trigonal ZnCdSe2 (P3m1), +3.6% isotropic strain within the (0001) plane | GGA-PBE | volume: 28 Å³ per atom
monoclinic Cu7In3 (C2), uniaxially strained by +1% along [010] | PET-OMAD-S (machine-learned potential) | volume: 14 Å³ per atom; vs experiment: unstrained Cu7In3 (P-1): volume 14.67 Å³/atom (diffraction)
HfTi5N6 (P2/m), -3.6% biaxial strain in the (001) plane | GFN1-xTB (tight binding) | volume: 9 Å³ per atom
trigonal IrNi2Si6 (P-3m1) | rVV10 | volume: 15 Å³ per atom
tetragonal CdHgS2 (P-4m2), uniaxially strained by -2% along [110] | GGA-PBEsol | volume: 25 Å³ per atom
wurtzite MgSe (P6_3mc) | GGA-PBEsol | volume: 26 Å³ per atom
trigonal PtAuSn2 (P-3m1) | GGA-PBEsol | volume: 21 Å³ per atom
Sn2Si2CGe3 (Pm) | SevenNet-0 (machine-learned potential) | volume: 22 Å³ per atom
orthorhombic Sb4S3Se3 (Pmc2_1), uniaxially strained by +1.2% along [001] | PBE+D3(BJ) | volume: 25 Å³ per atom
hexagonal In4Se3S (P-6m2) | PET-OMAD-S+D3(BJ) (machine-learned potential) | volume: 27 Å³ per atom
orthorhombic Te2Ta2S9 (Fdd2) | GGA-PBEsol | volume: 24 Å³ per atom
Cu2InAlO4 (P-3m1) | GGA-PBEsol | volume: 12 Å³ per atom
tetragonal Ba3Sn2O7 (I4/mmm) | r²SCAN | volume: 15 Å³ per atom
tetragonal ZrSi3O8 (P-4m2) | rigid-ion Morse (force field) | volume: 20 Å³ per atom
orthorhombic In2TlGaTe4 (I222) | GGA-PBE | volume: 33 Å³ per atom
SnSiGe2 (P3m1), +1.5% uniaxial strain along [1-100] | GGA-PBE | volume: 26 Å³ per atom
cubic RbCr2O6 (Fd-3m) | LDA | volume: 12 Å³ per atom
MgZr2O5 (Cmcm) | SevenNet-l3i5 (machine-learned potential) | volume: 14 Å³ per atom
PtNiAgCu5 (Pmm2) | SevenNet-0 (machine-learned potential) | volume: 13 Å³ per atom
Pb4SnS5 (I4/mmm) | GGA-PBEsol | volume: 25 Å³ per atom
tetragonal Zr4CAs4 (I4/mmm), at 3 GPa | MACE-MPA-0+D3(BJ) (machine-learned potential) | volume: 24 Å³ per atom
monoclinic TaNb7C8 (P2/m), -1% isotropic strain within the (001) plane | PET-OMat-S (machine-learned potential) | volume: 11 Å³ per atom
monoclinic MgPdTe4 (P2_1/c), +1% isotropic strain within the (010) plane | PET-MAD-S 1.6 (machine-learned potential) | volume: 28 Å³ per atom
tetragonal Sc3AlN4 (P4/mmm) | GGA-PBEsol | volume: 11 Å³ per atom